Calculated properties

Task: estimate the r²SCAN+D3(BJ) result for HfSnPtTe6 [P3m1] (at 3 GPa).
Answer: atomic volume 27 Å³/atom

Task: estimate the DFT-HSE06 result for Cd1 Se1 Te4 Zn4 [Imm2].
Answer: atomic volume 29 Å³/atom

In the lab, unstrained MgSiO3 (R-3) shows a volume of 8.75 Å³/atom (diffraction).
Task: estimate the PET-OMAD-S (machine-learned potential) result for ilmenite-type MgSiO₃ (uniaxially strained by -4.5% along [11̄00]).
Answer: atomic volume 9 Å³/atom

Task: estimate the r²SCAN+rVV10 result for Ca2 Se1 Te1 [P4/mmm].
Answer: atomic volume 27 Å³/atom